Ti2NbAl3 in No. 164 by WC => density of states within about 0.2 eV of the Fermi level 0.671 states/eV per atom
Au2Cu3 in No. 139, under 6 GPa by LAK => density of states within about 0.2 eV of the Fermi level 0.265 states/eV per atom
D03 Fe3Ge, +2.4% [111] uniaxial strain, lateral dimensions fixed by PBEsol+SOC => density of states within about 0.2 eV of the Fermi level 0.899 states/eV per atom, largest spin moment on one atom 2.541 μB, largest orbital moment on one atom, in size 0.052 μB [measured: unstrained Fe3Ge (Pm-3m): ordered moment 2.2 μB (for Fe, magnetization and Mossbauer spectroscopy)]
Pb3SiGe4 in No. 38 by PBEsol => density of states within about 0.2 eV of the Fermi level 0.179 states/eV per atom, shear modulus (Hill average) 20.10 GPa, Young's modulus (Hill average) 52.77 GPa, Poisson's ratio (Hill average) 0.313, longitudinal speed of sound in a polycrystal 3.297 km/s, transverse speed of sound in a polycrystal 1.721 km/s
LaIr2B2N in No. 139, +1.6% [001] uniaxial strain, lateral dimensions fixed by optB88-vdW => density of states within about 0.2 eV of the Fermi level 0.192 states/eV per atom, energy relative to the unstrained cell 3.401 meV/atom, uniaxial stress, positive in tension 5.475 GPa
Mg2RuSn in P63/mmc, on the lattice of Mg2RuGa by r2SCAN => density of states within about 0.2 eV of the Fermi level 0.524 states/eV per atom
ZrVNb2N4 in No. 25 by WC => density of states within about 0.2 eV of the Fermi level 0.459 states/eV per atom
AgZrTa in No. 67 by HSE12 => density of states within about 0.2 eV of the Fermi level 0.758 states/eV per atom
ordered Ta0.5Nb0.5Co3 in No. 225, +3% biaxial (110) strain at constant perpendicular cell length by vdW-DF-cx => density of states within about 0.2 eV of the Fermi level 1.096 states/eV per atom, energy relative to the unstrained cell 37.21 meV/atom, mean in-plane stress, positive in tension 16.32 GPa
Si2TiS3Se3 in P3m1 by r2SCAN+D3(BJ) => density of states within about 0.2 eV of the Fermi level 0.083 states/eV per atom
Ti5Ga in No. 65, uniaxially strained by +3% along [001] by PBEsol => density of states within about 0.2 eV of the Fermi level 1.294 states/eV per atom, energy relative to the unstrained cell 3.639 meV/atom, uniaxial stress, positive in tension 2.313 GPa
SrAg2GaGe in No. 44 by r2SCAN+SOC => density of states within about 0.2 eV of the Fermi level 0.355 states/eV per atom
NbWRuCu in No. 25 by LDA => density of states within about 0.2 eV of the Fermi level 0.803 states/eV per atom, mean Fermi velocity 3.408 10⁵ m/s
LaPtCu4 in No. 216 by HSE06 => density of states within about 0.2 eV of the Fermi level 0.476 states/eV per atom, shear modulus (Hill average) 37.87 GPa, Young's modulus (Hill average) 102.0 GPa, elastic constant C11 163.8 GPa, elastic constant C12 85.49 GPa, elastic constant C44 37.04 GPa
TiMoSi3C5 in No. 156 by PBEsol => density of states within about 0.2 eV of the Fermi level 0.330 states/eV per atom
LiBa2RuO6 in No. 225 by vdW-DF-C09 => density of states within about 0.2 eV of the Fermi level 0.554 states/eV per atom
AgCu2 in No. 139 by r2SCAN => density of states within about 0.2 eV of the Fermi level 0.288 states/eV per atom, Drude plasma energy (mean over directions) 8.723 eV, Drude plasma energy (in the basal plane) 8.765 eV, Drude plasma energy (along c) 8.639 eV, resistivity times mean free path, ρλ (mean over directions) 7.731 10⁻¹⁶ Ω m², resistivity times mean free path, ρλ (in the basal plane) 7.529 10⁻¹⁶ Ω m²
W3Cr5 in No. 123 by r2SCAN => density of states within about 0.2 eV of the Fermi level 0.555 states/eV per atom
NiCu in No. 141, using the AuCu cell parameters by PBEsol => density of states within about 0.2 eV of the Fermi level 1.614 states/eV per atom, mean Fermi velocity 1.748 10⁵ m/s, spin polarisation near the Fermi level -67.98 %, largest spin moment on one atom 0.442 μB, Drude plasma energy (mean over directions) 4.434 eV, Drude plasma energy (in the basal plane) 4.472 eV
CaLaNi in No. 107 by HISS+SOC => density of states within about 0.2 eV of the Fermi level 0.764 states/eV per atom
TiHfNiAu in P4mm by PBEsol => density of states within about 0.2 eV of the Fermi level 0.679 states/eV per atom, mean Fermi velocity 3.228 10⁵ m/s, shear modulus (Hill average) 68.95 GPa, Young's modulus (Hill average) 180.2 GPa, elastic constant C11 209.5 GPa, elastic constant C12 126.5 GPa
Fe4Al3Ge in P4/mmm by WC => density of states within about 0.2 eV of the Fermi level 0.984 states/eV per atom, spin polarisation near the Fermi level -51.00 %, largest spin moment on one atom 0.645 μB
Cr2Tl in No. 139 by mBEEF => density of states within about 0.2 eV of the Fermi level 0.708 states/eV per atom, mean Fermi velocity 3.926 10⁵ m/s
SrCuFeB2 in No. 119 by HISS => density of states within about 0.2 eV of the Fermi level 0.281 states/eV per atom, spin polarisation near the Fermi level -0.90 %, largest spin moment on one atom 2.896 μB